## SrAgPt2Sn in I-4m2
SCAN results
mean atomic volume: 21.6 Å³/atom

## CaBi2O4 in C2/m, no. 12
DFT (r2SCAN) results
mean atomic volume: 17.3 Å³/atom

## ScNbO4 in Pnc2, no. 30
DFT (r2SCAN) results
mean atomic volume: 11.7 Å³/atom

## omega-phase Ti, +0.75% axial strain in the [0001] direction
hybrid DFT (HSE06) results
mean atomic volume: 17.0 Å³/atom
expt.: unstrained Ti (P63/mmc): volume 17.64 Å³/atom (diffraction)

## MoRu in P-6m2, no. 187
optPBE-vdW results
mean atomic volume: 14.9 Å³/atom

## Co2NiAl3 in P4/mmm, no. 123
vdW-DF3-opt2 results
mean atomic volume: 11.6 Å³/atom

## In7P3AsSb3 in R3m
DFT (r2SCAN) results
mean atomic volume: 30.1 Å³/atom

## YNiSiN in P4/nmm, no. 129
DFT (PBEsol) results
mean atomic volume: 13.3 Å³/atom

## Ta4Mo3 in P6/mmm, no. 191
DFT (r2SCAN) results
mean atomic volume: 17.4 Å³/atom

## Cs2Sn2Br2Cl3I in Amm2, no. 38
DFT (PBEsol) results
mean atomic volume: 36.8 Å³/atom

## AlBiO4 in P3_121, no. 152
SevenNet-0 (machine-learned potential) results
mean atomic volume: 16.2 Å³/atom

## BaZn2Ge2 in Fmmm, no. 69
DFT (PBEsol) results
remark: doubtful: it relaxed to a cell whose proportions differ from the given one's by over 8%
mean atomic volume: 20.9 Å³/atom

## Pt5Sn in P-62m, no. 189
DFT (PBEsol) results
mean atomic volume: 15.8 Å³/atom

## InGa2BAs4 in R3m, no. 160, (0001)-plane biaxial strain: -0.8%
PET-MAD-S 1.6 (machine-learned potential) results
mean atomic volume: 21.5 Å³/atom

## BiGaO3 in Cm, no. 8, (001)-plane biaxial strain: -1%
DFT (PBEsol) results
mean atomic volume: 12.7 Å³/atom

## MnCoZn4 in P4/mmm, -2% uniaxial strain along [100]
DFT (PBEsol) results
mean atomic volume: 12.5 Å³/atom

## ZnSnP2 in P-4m2, no. 115, (001)-plane biaxial strain: -2%
DFT (r2SCAN) results
mean atomic volume: 22.1 Å³/atom

## Zr2CuAs4 in P-4m2, no. 115, (001)-plane biaxial strain: +1.5%
HISS results
mean atomic volume: 18.5 Å³/atom

## BVO4 in I-4, no. 82
DFT (r2SCAN) results
mean atomic volume: 14.0 Å³/atom

## HfTa2WC4 in Pmm2, no. 25
r²SCAN-L results
mean atomic volume: 11.3 Å³/atom

## InGa2Al in Pmmm, no. 47
DFT (r2SCAN) results
mean atomic volume: 19.7 Å³/atom

## ZnHg3Te4 in Amm2, no. 38
BEEF-vdW results
mean atomic volume: 38.2 Å³/atom

## La4Ga2O in I4/mmm
DFT (PBEsol) results
mean atomic volume: 26.5 Å³/atom

## SnGe in F-43m, no. 216
DFT (r2SCAN) results
mean atomic volume: 28.8 Å³/atom